Simulation summary

Task: estimate the DFT (LDA) result for NbS2Se2Sn [P2/m] (-0.8% biaxial strain parallel to (100)).
Answer: average DOS within approximately ±0.2 eV of the Fermi level 0.468 states/eV per atom and direction-averaged in-plane stress σip (positive for tension) -0.905 GPa

Task: estimate the DFT-PBEsol result for AsClCu2 [P3m1] (+1% biaxial strain parallel to (0001)).
Answer: average DOS within approximately ±0.2 eV of the Fermi level 0.393 states/eV per atom, mean Fermi speed 4.826 10⁵ m/s, strain energy 0.766 meV per atom and direction-averaged in-plane stress σip (positive for tension) 0.858 GPa

Q: What does RPBE give for RuCo2Si6 [Immm]?
A: The average DOS within approximately ±0.2 eV of the Fermi level is 0.438 states/eV per atom.

Task: estimate the DFT-PBEsol result for CdPbSTe [P4/mmm] (2 GPa).
Answer: average DOS within approximately ±0.2 eV of the Fermi level 0.144 states/eV per atom

Task: estimate the DFT-PBEsol result for BNi [Pnma].
Answer: average DOS within approximately ±0.2 eV of the Fermi level 0.415 states/eV per atom

Q: What does DFT-PBEsol give for a sheet of S2Ta (+1.5% in-plane biaxial strain)?
A: The average DOS within approximately ±0.2 eV of the Fermi level is 0.520 states/eV per atom, the strain energy is 5.093 meV per atom and the average in-plane stress (tensile positive) is 1.780 N/m.

Q: What does DFT-PBEsol give for CuLi2S2Tl [P-6m2]?
A: The average DOS within approximately ±0.2 eV of the Fermi level is 0.148 states/eV per atom.

Task: estimate the GFN1-xTB (tight binding) result for Ge4Si3Sn [Cm].
Answer: average DOS within approximately ±0.2 eV of the Fermi level 0.069 states/eV per atom

Q: What does DFT-PBEsol give for C2HfZr [R-3m]?
A: The average DOS within approximately ±0.2 eV of the Fermi level is 0.148 states/eV per atom.

Task: estimate the DFT (r2SCAN) result for Ni4GeSi [C2/m].
Answer: average DOS within approximately ±0.2 eV of the Fermi level 0.363 states/eV per atom

Q: What does DFT (LDA) give for MoPtSe2Te2 [P3m1]?
A: The average DOS within approximately ±0.2 eV of the Fermi level is 0.467 states/eV per atom.

Q: What does DFT-PBE give for CeB3C3 [R3m] (+3% biaxial strain in the (0001) plane) (remark: doubtful)?
A: The average DOS within approximately ±0.2 eV of the Fermi level is 0.588 states/eV per atom and the spin polarization near the Fermi level is 19.72 %.

Task: estimate the DFT (r2SCAN) result for GeTlZn [P6_3mc] (constrained to the LiTlGe lattice).
Answer: average DOS within approximately ±0.2 eV of the Fermi level 0.390 states/eV per atom

Task: estimate the DFT-PBEsol result for CoPd [R-3m] (3 GPa).
Answer: average DOS within approximately ±0.2 eV of the Fermi level 1.064 states/eV per atom, mean Fermi speed 3.619 10⁵ m/s, spin polarization near the Fermi level -72.95 % and largest atomic spin magnetic moment 1.899 μ_B
As measured, Co0.5Pd0.5 (alloy, Fm-3m) at ambient pressure has an ordered moment of 1.97 μB (for Co, magnetic diffuse neutron scattering).

Task: estimate the DFT (LDA) result for PbS3Sn [R3m].
Answer: average DOS within approximately ±0.2 eV of the Fermi level 0.164 states/eV per atom, polycrystalline shear modulus in the Voigt-Reuss-Hill approximation 18.69 GPa, Hill-averaged Young's modulus 49.32 GPa, c11 99.66 GPa, c12 41.45 GPa and c13 36.06 GPa

Task: estimate the DFT-PBEsol result for B4CoFeNi2 [Pmm2].
Answer: average DOS within approximately ±0.2 eV of the Fermi level 0.474 states/eV per atom, spin polarization near the Fermi level 0.37 % and largest atomic spin magnetic moment 1.133 μ_B